B2 TiFe / GGA-PBEsol / volume 12.4 Å^3/atom [experimental value: volume 13.18 Å³/atom (diffraction)]
RuCu₂ (I4/mmm, #139) / GGA-PBE / volume 12.7 Å^3/atom
BiSb₃O₄Br₄ (I4mm, #107) / PBE+D3(BJ) / volume 20.1 Å^3/atom
In₂Ga₃As₂N₃ (C2, #5) / PET-MAD-S 1.6 (machine-learned potential) / volume 17.0 Å^3/atom